{"compound": "Pb3CdSe2Te2", "space_group": "R-3m, no. 166", "method": "PET-OMAD-S (machine-learned potential)", "atomic volume [A^3/atom]": 29.1}
{"compound": "Ba3La4O9", "space_group": "R3, no. 146", "method": "r²SCAN", "atomic volume [A^3/atom]": 19.8}
{"compound": "CaF2-type nickel disilicide", "system": "biaxial ε∥ = +2.25%, (110) plane", "experiment": "unstrained NiSi2 (Fm-3m): volume = 13.17 Å³/atom (diffraction)", "method": "TPSS", "atomic volume [A^3/atom]": 13.4}
{"compound": "Rb4HCl2Br", "space_group": "P2/m, no. 10", "system": "uniaxial [100] strain of +1%", "method": "HSE", "atomic volume [A^3/atom]": 36.9}
{"compound": "α-cristobalite SiO2", "space_group": "P41212", "system": "-1% biaxial strain in the (110) plane", "experiment": "unstrained SiO2 (P41212): volume = 14.36 Å³/atom (301 K, diffraction)", "method": "BEEF-vdW", "atomic volume [A^3/atom]": 14.2}
{"compound": "BaO (baria)", "space_group": "F-43m, no. 216", "method": "SevenNet-0 (machine-learned potential)", "atomic volume [A^3/atom]": 28.0}
{"compound": "In2Al2P3As", "space_group": "P-4m2, no. 115", "method": "GGA-PBEsol", "atomic volume [A^3/atom]": 23.4}
{"compound": "CsNaSe", "space_group": "P4_2/mmc, no. 131", "experiment": "CsNaSe (P4/nmm): volume = 33.56 Å³/atom (diffraction)", "method": "mBEEF", "atomic volume [A^3/atom]": 41.0}
{"compound": "PdPt2Te3Se3", "space_group": "R3, no. 146", "method": "r2SCAN+rVV10", "atomic volume [A^3/atom]": 22.4}
{"compound": "BeGeAs2", "space_group": "I-42d, no. 122", "method": "LDA", "atomic volume [A^3/atom]": 19.2}
{"compound": "Nb2W2CN3", "space_group": "Pmm2", "method": "r2SCAN+SOC", "atomic volume [A^3/atom]": 10.6}
{"compound": "CsK3AuCl3", "space_group": "Pm-3m", "system": "-1.5% biaxial strain in the (111) plane", "method": "GGA-PBEsol", "atomic volume [A^3/atom]": 34.8}
{"compound": "InAl6N7", "space_group": "R3m, no. 160", "method": "GGA-PBEsol", "atomic volume [A^3/atom]": 11.1}
{"compound": "BaCaS2", "space_group": "R-3m, no. 166", "method": "GGA-PBEsol", "atomic volume [A^3/atom]": 26.9}
{"compound": "Sc3PdO", "space_group": "I4/mcm, no. 140", "method": "MACE-MPA-0 (machine-learned potential)", "atomic volume [A^3/atom]": 16.7}
{"compound": "MgTe (magnesium telluride)", "space_group": "F-43m, no. 216", "experiment": "MgTe (P63mc): volume = 33.00 Å³/atom (diffraction)", "method": "GGA-PBEsol", "atomic volume [A^3/atom]": 33.4}